Computed values

formula; space group; system; functional; remark; result; experiment
HgPbSSe; Pmm2, no. 25; -; LDA; -; average volume per atom 30.5 Å3/atom; -
MgS; P63mc, no. 186; pressure: 4.5 GPa; PBEsol; -; "lowest zone-center optical phonon frequency (negative if imaginary) 26.28 cm⁻¹; ε_∞ (isotropic average) 4.142; directionally averaged long-wavelength refractive index 2.035; refractive index difference n_e − n_o 0.007"; "MgS (Fm-3m) at ambient pressure: refractive index = 2.271 (at 589 nm, 298 K); MgS (rock-salt, Fm-3m) at ambient pressure: electronic permittivity = 5.11"
zincblende GeC; -; (001) in-plane biaxial strain of -2%; PBEsol; -; static dielectric constant 10.8; -
ordered Ga0.25Al0.75As; R3m, no. 160; -; LDA; -; average volume per atom 22.6 Å3/atom; -
SnReS2Se2; Cm, no. 8; -; rVV10; -; average volume per atom 23.5 Å3/atom; -
Rb2KNi3F9; P4/mmm, no. 123; -; r2SCAN; -; computed k-mesh bandgap (can be wider than the actual bandgap, values under 0.1 eV given as 0) 2.45 eV; -
PbB2SnO6; R-3, no. 148; -; HSE06@PBE; -; computed E_g (direct) 5.482 eV; -
ordered In0.25Ga0.75P; R3m, no. 160; -1.2% axial strain in the [1-100] direction; LDA; -; conduction-band effective mass 0.11 m_0; -
Al2Ga2P2AsSb; Cm, no. 8; (100) in-plane biaxial strain of -1%; PET-MAD-S 1.6 (machine-learned potential); -; average volume per atom 22.7 Å3/atom; -
β-BiI; C2/m; +4.5% biaxial strain in the (001) plane; PET-MAD-S 1.6+D3(BJ) (machine-learned potential); -; average volume per atom 43.1 Å3/atom; unstrained BiI (C2/m): volume = 39.78 Å³/atom (diffraction)
Fe3C; Pnma; -1.5% biaxial strain in the (100) plane; PBEsol; -; computed band gap 0.00 eV; unstrained Fe3C (Pnma): band gap = 0 eV (a metal, no gap)
beta-Mg2P2O7; C2/m, no. 12; under biaxial strain of +1.6% in the (001) plane, other dimensions fixed; PBE0@PBE; -; computed band gap 7.97 eV; -
MgCd2Zn3O6; Cm, no. 8; (100) in-plane biaxial strain of +2.4%; r2SCAN; -; "distance from cadmium to the furthest atom in its first coordination sphere 2.225 Å; strain along the (100) plane normal -2.930 %"; -
Cd2AsCl; P3m1, no. 156; -; PET-OMat-S (machine-learned potential); without LO-TO splitting; highest Γ-point phonon frequency 202 cm⁻¹; -
α-Ti; -; -; MEAM (force field); -; lowest zone-center optical phonon frequency (negative if imaginary) 134.5 cm⁻¹; -
InGaZnO4; R3m, no. 160; -; PBEsol; -; average volume per atom 11.7 Å3/atom; -